Calculations on Ba2Zn2GeSn (P-6m2) with PBEsol (remark: without LO-TO splitting) yield an ω_max(Γ) of 196 cm^-1. With PBEsol, we obtain for BaTaNO2 (P4mm) (remark: without LO-TO splitting) an ω_max(Γ) of 674 cm^-1. Calculations on MoTiCN (P2/m) with PBEsol (remark: without LO-TO splitting) yield an ω_max(Γ) of 685 cm^-1. Calculations on Cs3OI (Pm-3m) with SevenNet-0 (machine-learned potential) (remark: without LO-TO splitting) yield an ω_max(Γ) of 95 cm^-1. Calculations on Li2InI3 (P-4m2) (at p = 4 GPa) with r2SCAN (remark: without LO-TO splitting) yield an ω_max(Γ) of 427 cm^-1. Calculations on KCdSbCl6 (P312) (-1% biaxial strain in the (0001) plane) with PBEsol (remark: without LO-TO splitting) yield an ω_max(Γ) of 248 cm^-1. With r2SCAN, we obtain for CuIn4AlTe8 (P-42m) (remark: without LO-TO splitting) an ω_max(Γ) of 311 cm^-1. With PBEsol, we obtain for SiC (Imm2) (at p = 2 GPa) (remark: without LO-TO splitting) an ω_max(Γ) of 931 cm^-1. Experimentally, SiC (3C (zinc blende), F-43m) at ambient pressure has a highest zone-centre phonon of 797.5 cm⁻¹ (292 K, FTIR reflectance). With PBEsol, we obtain for KLiZnO2 (P3m1) (remark: without LO-TO splitting) an ω_max(Γ) of 552 cm^-1. Calculations on MoCu3 (Fm-3m) with r2SCAN (remark: without LO-TO splitting) yield an ω_max(Γ) of 231 cm^-1. Calculations on Ca3CdO4 (Pmmm) with PBEsol (remark: without LO-TO splitting) yield an ω_max(Γ) of 454 cm^-1. With PBEsol, we obtain for BaPt3Ga4 (P4/mmm) (remark: without LO-TO splitting) an ω_max(Γ) of 194 cm^-1.